DFT results

Task: estimate the LDA result for Hf [P6/mmm, No. 191].
Answer: elastic modulus C13 58.45 GPa, elastic modulus C33 262.6 GPa, elastic modulus C44 49.41 GPa, Hill-averaged Poisson ratio 0.282, v_L (polycrystal) 3.805 km/s and polycrystalline transverse sound velocity 2.097 km/s
In experiments on Hf (P63/mmc), the longitudinal speed of sound is 3840 m/s (polycrystal). In experiments on Hf (hcp, P63/mmc), the Poisson's ratio is 0.289 and the transverse speed of sound is 2000 m/s.

Q: What does SevenNet-0 (machine-learned potential) give for Al6NP5 [C222, No. 21]?
A: The shear modulus (VRH average) is 35.95 GPa, the E_VRH is 96.26 GPa, the Hill-averaged Poisson ratio is 0.339, the empirical-model Hv is 5.428 GPa, the v_L (polycrystal) is 7.749 km/s and the polycrystalline transverse sound velocity is 3.826 km/s.

Task: estimate the PBEsol result for an ultrathin sheet of Mo2Ta2Se3Te5 (at the lattice parameters of Mo2V2Se3Te5) (remark: doubtful).
Answer: work function 4.62 eV

Task: estimate the PBE result for SnSi3 [Pmma, No. 51] (+4.5% [010] uniaxial strain, lateral dimensions fixed) (remark: doubtful).
Answer: E(ε) − E(0) 16.09 meV atom⁻¹

Task: estimate the PBEsol result for TiMnSi2 [P21, No. 4] (+0.5% [001] uniaxial strain).
Answer: maximum first-shell Mn–neighbour separation r_max 2.263 Å and average Poisson strain -0.156 %

Q: What does r2SCAN give for CoPt2NiGe4 [Pm, No. 6]?
A: The a-axis lattice constant is 5.421 Å, the b-axis lattice constant is 3.582 Å, the unit-cell parameter c is 6.061 Å, the volumetric mass density is 11.26 g/cm3, the mean nearest-neighbour (NN) spacing is 2.383 Å and the β (conventional cell) is 90.25 deg.

Q: What does SevenNet-l3i5 (machine-learned potential) give for NbCrCN [P3m1] (+3% biaxial strain in the (11-20) plane)?
A: The E(ε) − E(0) is 18.87 meV atom⁻¹ and the average in-plane normal stress (+ tensile, − compressive) is 8.198 GPa.

Task: estimate the PBE result for α-CsCl [Pm-3m, No. 221] (biaxially strained by -0.75% in the (111) plane).
Answer: frequency of the lowest Γ-point optical mode (negative values denote imaginary frequencies) 71.21 cm^-1 and average high-frequency dielectric constant 2.762
In the lab, unstrained CsCl (Pm-3m) shows an electronic permittivity of 2.69.

Q: What does revPBE give for TiNb2N3 [P4/mmm]?
A: The theoretical energy gap is 0.00 eV.

Q: What does PBE give for orthorhombic NiSi [Pnma, No. 62] (biaxially strained by +2.4% in the (100) plane)?
A: The a-axis lattice constant is 5.056 Å, the b-axis lattice constant is 3.471 Å, the unit-cell parameter c is 5.738 Å, the volumetric mass density is 5.725 g/cm3, the mean nearest-neighbour (NN) spacing is 2.299 Å and the shortest Si nearest-neighbour distance is 2.299 Å.
When NiSi (orthorhombic Pnma) is measured, a = 5.186, b = 3.331 Å (Pnma setting, powder XRD, on the paper's own axes). When unstrained NiSi (Pnma) is measured, the density is 5.93 g/cm³.

Q: What does PBE give for Zr3VN4 [Pm-3m, No. 221]?
A: The total magnetic moment per atom is 0.00 μB/atom.

Task: estimate the PBEsol result for RuBi2FeO6 [C2/m, No. 12].
Answer: cell volume per atom 12.1 Å^3/atom

Task: estimate the r2SCAN+rVV10 result for AgCuSn [P3m1, No. 156] (at the lattice parameters of AgCuAl).
Answer: N(E) within ~0.2 eV of E_F 0.222 states/eV per atom

Q: What does PET-OMAD-S (machine-learned potential) give for Pt2Ge3 [Pnma, No. 62] (+2.4% [001] uniaxial strain)?
A: The cell volume per atom is 17.4 Å^3/atom.

Q: What does PET-MAD-S 1.6 (machine-learned potential) give for TaNbGe4 [P2, No. 3] (remark: without LO-TO splitting)?
A: The highest Γ-point phonon frequency is 258 cm^-1.

Q: What does PBE+D3(BJ) give for AgCuAs2S2 [Pmn21, No. 31] (-1% [100] uniaxial strain)?
A: The N(E) within ~0.4 eV of E_F is 0.080 states/eV per atom.

Task: estimate the PBEsol result for a sheet of In4Ga2Se5S (+0.75% biaxial strain in its plane).
Answer: theoretical direct band gap 1.708 eV

Task: estimate the PBEsol result for CoAl [R-3m, No. 166].
Answer: volumetric mass density 5.971 g/cm3, mean nearest-neighbour (NN) spacing 2.466 Å, a-axis lattice constant 2.680 Å, unit-cell parameter c 11.53 Å and closest interatomic contact involving cobalt 2.466 Å
As measured, CoAl (cubic, Pm-3m) has a density of 6.04 g/cm³ (theoretical density).

Task: estimate the GW (G₀W₀@LDA) result for tetragonal PbTiO3.
Answer: theoretical energy gap 3.19 eV

Q: What does PET-MAD-S 1.6 (machine-learned potential) give for BaPd2CSe [P4mm, No. 99]?
A: The cell volume per atom is 19.9 Å^3/atom.

Q: What does MACE-MPA-0 (machine-learned potential) give for InCu7O4 [P2/m, No. 10]?
A: The frequency of the lowest Γ-point optical mode (negative values denote imaginary frequencies) is 44.81 cm^-1.

Task: estimate the PBE result for Pb3Se2Te [C2/c] (-2.4% biaxial strain in the (100) plane, other dimensions held).
Answer: E(ε) − E(0) 11.81 meV atom⁻¹ and average in-plane normal stress (+ tensile, − compressive) -2.590 GPa

Q: What does PBEsol give for LiFeS2O8 [C2/m, No. 12] (remark: doubtful)?
A: The unit-cell parameter c is 6.699 Å.

Task: estimate the PBE result for Cu2Al3 [P-3m1, No. 164] (biaxially strained by -0.8% in the (0001) plane) (remark: without LO-TO splitting).
Answer: highest Γ-point phonon frequency 339 cm^-1